Computed values

| crystal | space group | case | method | remark | result | experiment |
|---|---|---|---|---|---|---|
| Co10Mn4CrSi5 | R-3m | - | DFT-PBE | - | a-axis lattice constant 3.979 Å; lattice constant c 48.73 Å | - |
| Al2LaGe2 | P-3m1 | biaxial ε_∥ = +1.5%, (0001) plane | PET-MAD-S 1.6 (machine-learned potential) | - | strain-induced change in total energy 3.461 meV/atom; avg. in-plane stress (+ = tension) 1.628 GPa | - |
| ReO3-type WO3 | - | under uniaxial strain of -1% in the [110] direction | DFT-PBE | - | atomic volume 13.8 Å³ per atom | unstrained WO3 (P21/c): volume 13.22 Å³/atom (diffraction) |
| HfSiO4 | P-3m1 | - | PBE+U | - | computed smallest valence-to-conduction band gap at the same k-point 4.138 eV | - |
| SnReSe4 | P2/m | at 1 GPa | r2SCAN+rVV10 | - | computed band gap 0.00 eV | - |
| HfMgO3 | P4mm | - | B3LYP | - | computed band gap 3.97 eV | - |
| SnZrS2Se2 | - | sheet | DFT-PBEsol | doubtful | workfunction 5.94 eV | - |
| IrFeReTi | P4mm | - | DFT (LDA) | - | density 15.09 g/cc; mean nearest-neighbour (NN) spacing 2.494 Å; a-axis lattice constant 2.894 Å; lattice constant c 6.332 Å; ⟨d_NN⟩ (Ir site, 14-fold coordination) 2.795 Å | - |
| PbSe | Cmcm | - | DFT (LDA) | - | atomic volume 26.6 Å³ per atom | PbSe (Fm-3m): volume 28.71 Å³/atom (diffraction) |
| PbSiC2 | P3m1 | in the unit cell of SnSiC2 | DFT-PBEsol | - | m_h* (harmonic average over directions) 0.425 m₀ | - |
| Ge2SiN4 | Cc | under 4 GPa pressure | DFT-PBEsol | - | a-axis lattice constant 6.691 Å; b lattice parameter 9.398 Å; lattice constant c 5.755 Å; density 5.167 g/cc; mean nearest-neighbour (NN) spacing 1.774 Å; minimum first-shell distance around Ge 1.814 Å | - |
| Cd3Zn3S5Se | P3m1 | - | DFT-PBEsol | - | enthalpy of formation -0.67 eV per atom | - |